rock-salt BaSe in Fm-3m (at 1.5 GPa) was studied in DFT-LDA, where its hole mass (harmonic mean over directions) equals 0.421 m_e.
sodium indate in R-3m was studied in PBE+D3(BJ), where its computed smallest direct gap equals 2.168 eV. When it is measured, the band gap is 3.9 eV (rhombohedral delafossite, powder, diffuse reflectance spectroscopy).
CuRu in P-6m2 was studied in DFT-LDA, where its formation energy equals 0.35 eV per atom.
sphalerite-type cadmium selenide was studied in DFT-LDA, where its volume equals 27.7 Å³ per atom. In the lab, CdSe (P63mc) shows a volume of 28.05 Å³/atom (diffraction).
Within DFT (PBEsol), fluorite-type mercuric fluoride (at 6 GPa) is found to have a volume of 13.5 Å³ per atom. Experimentally, HgF2 (Fm-3m) at ambient pressure has a volume of 14.17 Å³/atom (diffraction).
RbCsI2 in P4/mmm was studied in PET-OMAD-S (machine-learned potential), where its transverse speed of sound in a polycrystal equals 1.083 km/s and its elastic Debye temperature equals 96.39 K.
niobium monoxide in Pm-3m was studied in DFT-LDA, where its density of states within about 0.2 eV of the Fermi level equals 0.371 states/eV per atom.
Ga2PSb in R-3m was studied in PET-OMat-S (machine-learned potential), where its volume equals 20.7 Å³ per atom.